Computed values

rhombohedral Al10O16Zn (#160)
functional: r²SCAN with independent particles and HSE06's gap, where absorption reaches 1 per μm
remark: by direct transitions alone, 0.19 eV above the indirect gap
photon energy at α = 1 × 10⁴ cm⁻¹: 6.62 eV

Na2TeO3 (P21/c), gap: HSE06, wavelength: 589, thickness: 500
functional: r²SCAN with independent particles and HSE06's gap, where absorption reaches 1 per μm
remark: by direct transitions alone, 0.07 eV above the indirect gap
photon energy at α = 1 × 10⁴ cm⁻¹: 4.49 eV

trigonal InSiTe3 (#162)
functional: r²SCAN with independent particles and HSE06's gap, where absorption reaches 1 per μm
remark: by direct transitions alone, 0.71 eV above the indirect gap
photon energy at α = 1 × 10⁴ cm⁻¹: 1.50 eV

tetragonal strontium magnesium tungstate, gap: G0W0, wavelength: 365, thickness: 500
functional: r²SCAN with independent particles and G0W0's gap, where absorption reaches 1 per μm
photon energy at α = 1 × 10⁴ cm⁻¹: 5.28 eV

monoclinic FeO6V2 (#12)
functional: r²SCAN+U with independent particles and r²SCAN+U's gap, where absorption reaches 1 per μm
photon energy at α = 1 × 10⁴ cm⁻¹: 1.71 eV

cubic MgMo2O4 (#227)
functional: r²SCAN+U with independent particles and r²SCAN+U's gap, where absorption reaches 1 per μm
remark: by direct transitions alone, 0.42 eV above the indirect gap
photon energy at α = 1 × 10⁴ cm⁻¹: 3.62 eV

CuCr2O4 (I41/amd)
functional: r²SCAN+U with independent particles and r²SCAN+U's gap, where absorption reaches 1 per μm
remark: by direct transitions alone, 0.17 eV above the indirect gap
photon energy at α = 1 × 10⁴ cm⁻¹: 0.68 eV

orthorhombic Cr2Mg3O7 (#36)
functional: r²SCAN+U with independent particles and r²SCAN+U's gap, where absorption reaches 1 per μm
photon energy at α = 1 × 10⁴ cm⁻¹: 0.94 eV

α-antimony telluride
functional: an independent-particle absorption spectrum (r²SCAN+rVV10, shifted to G0W0's gap)
photon energy at α = 1 × 10⁴ cm⁻¹: 0.61 eV
long-wavelength birefringence in the independent-particle approximation: 0.573
polarization-dependent absorption edge shift: 0.05 eV
independent-particle refractive index in the long-wavelength limit: 6.17
high-frequency dielectric constant ε∞ in the independent-particle approximation: 38.03
theoretical maximum solar cell efficiency for a film 100 nm thick: 10.5 %
experiment: refractive index 9 (trigonal), electronic permittivity 32.5 (along c)

monoclinic copper diphosphide (#14)
functional: r²SCAN with independent particles and HSE06's gap, where absorption reaches 1 per μm
remark: by direct transitions alone, 0.43 eV above the indirect gap
photon energy at α = 1 × 10⁴ cm⁻¹: 1.88 eV

orthorhombic Bi2Se2Te (#62), gap: HSE06, wavelength: 589, thickness: 500
functional: r²SCAN with independent particles and HSE06's gap, where absorption reaches 1 per μm
remark: by direct transitions alone, 0.17 eV above the indirect gap
photon energy at α = 1 × 10⁴ cm⁻¹: 1.43 eV

tetragonal GeO4Ti (#109)
functional: r²SCAN with independent particles and HSE06's gap, where absorption reaches 1 per μm
remark: 0.82 eV above the gap
photon energy at α = 1 × 10⁴ cm⁻¹: 3.98 eV